DFT results

When ordered Hf0.5Zr0.5O2 (Pmmn, No. 59) is calculated with MACE-MPA-0 (machine-learned potential), the volume is 12 Å³/atom.
We ran rigid-ion Morse (force field) on Ti2ZrBa3O9 (P-3m1, No. 164) and found that its volume is 13 Å³/atom.
We ran PET-MAD-S 1.6 (machine-learned potential) on PbCaF4 (R-3m, No. 166) ((0001) biaxial strain, ε = +1%) and found that its volume is 16 Å³/atom.
When TiS2 (P-3m1) (+1.5% uniaxial strain along [11-20]) is calculated with DFT-LDA, the volume is 17 Å³/atom. When unstrained TiS2 (P-3m1) is measured, the volume is 18.96 Å³/atom (diffraction).
We ran PET-OMat-S (machine-learned potential) on Al2GaInP4 (Pm, No. 6) and found that its volume is 22 Å³/atom.
When Al2SeS (P-6m2) (P-6m2 order with 33% unlike pairs) is calculated with PET-MAD-S 1.6+D3(BJ) (machine-learned potential), the volume is 23 Å³/atom.
When TeMoO6 (P4/mbm, No. 127) (at 15 gigapascals) is calculated with r2SCAN meta-GGA, the volume is 12 Å³/atom.
We ran DFT (PBEsol) on CoRu (Pm-3m, No. 221) and found that its volume is 12 Å³/atom.
When Ni3Pt3Fe2 (P4mm, No. 99) ((001) biaxial strain, ε = -2%) is calculated with DFT (PBEsol), the volume is 12 Å³/atom.
We ran DFT (PBE) on Pb3Sn2Si3 (Pm, No. 6) (remark: doubtful: it relaxed to a cell whose proportions differ from the given one's by over 8%) and found that its volume is 32 Å³/atom.
When α-Ta is calculated with DFT (PBEsol), the volume is 18 Å³/atom. Measurements on Ta (Im-3m) find a volume of 18.01 Å³/atom (diffraction).
We ran PET-OMAD-S (machine-learned potential) on Rb2MoO4 (C2/m) (+0.75% uniaxial strain along [100]) and found that its volume is 20 Å³/atom. In the lab, unstrained Rb2MoO4 (C2/m) shows a volume of 20.24 Å³/atom (diffraction).
When AlGaYN3 (Imm2, No. 44) is calculated with DFT (PBE), the volume is 11 Å³/atom.
We ran PET-MAD-S 1.6 (machine-learned potential) on LiBeAs (P63/mmc) and found that its volume is 16 Å³/atom. Experimentally, LiBeAs (P4/nmm) has a volume of 14.57 Å³/atom (diffraction).
When HfLi8O6 (R-3, No. 148) ((0001) biaxial strain, ε = -1%) is calculated with DFT (PBE), the volume is 9 Å³/atom.
When BiAlCo2 (P21, No. 4) (under uniaxial strain of -0.5% in the [010] direction) is calculated with DFT (PBE), the volume is 15 Å³/atom.
When Ag2PbSnS5 (P3m1) is calculated with rev-vdW-DF2, the volume is 21 Å³/atom.
When Ga2Al2P3As (Pm, No. 6) (at 1.5 gigapascals) is calculated with PET-MAD-S 1.6 (machine-learned potential), the volume is 21 Å³/atom.
We ran TPSS on wurtzite InSb and found that its volume is 36 Å³/atom. When InSb (F-43m) is measured, the volume is 33.98 Å³/atom (diffraction).
We ran r2SCAN meta-GGA on TiTaN2 (P4/mmm, No. 123) and found that its volume is 10 Å³/atom.
We ran r2SCAN meta-GGA on YGaN2 (P3m1, No. 156) and found that its volume is 15 Å³/atom.
When Mo2Zr3HfN6 (P-3m1, No. 164) is calculated with DFT (PBEsol), the volume is 11 Å³/atom.
When HfSi (Cmcm, No. 63) is calculated with MACE-MPA-0 (machine-learned potential) (remark: doubtful: it relaxed to a cell whose proportions differ from the given one's by over 8%), the volume is 19 Å³/atom. As measured, HfSi (Pnma) has a volume of 16.97 Å³/atom (diffraction).
When wurtzite GaN ((0001) biaxial strain, ε = +2.4%) is calculated with GFN1-xTB (tight binding), the volume is 13 Å³/atom. In experiments on unstrained GaN (P63mc), the volume is 11.52 Å³/atom (diffraction).
We ran PET-OMAD-S (machine-learned potential) on NiPtSi2 (Pmn21, No. 31) and found that its volume is 13 Å³/atom.
When ZnSiN2 (P-6m2, No. 187) is calculated with rVV10, the volume is 12 Å³/atom.
When ordered As2Se0.5S0.5 (Pc, No. 7) (at 1 gigapascals) is calculated with r2SCAN+D3(BJ), the volume is 21 Å³/atom.
When NaSbBr2Cl2 (Pm) (+1% biaxial strain in the (100) plane) is calculated with PET-MAD-S 1.6+D3(BJ) (machine-learned potential), the volume is 30 Å³/atom.
We ran DFT (PBEsol) on Fe5Y (P6/mmm, No. 191) and found that its volume is 13 Å³/atom. In the lab, it shows a volume of 13.90 Å³/atom (diffraction).
We ran PET-OMat-S (machine-learned potential) on BiCd2AsSe6 (P31m, No. 157) and found that its volume is 27 Å³/atom.
We ran DFT (PBE) on Na3SI (R3m, No. 160) and found that its volume is 30 Å³/atom.
We ran rev-vdW-DF2 on CuGe2Zn3O6 (P4mm, No. 99) and found that its volume is 14 Å³/atom.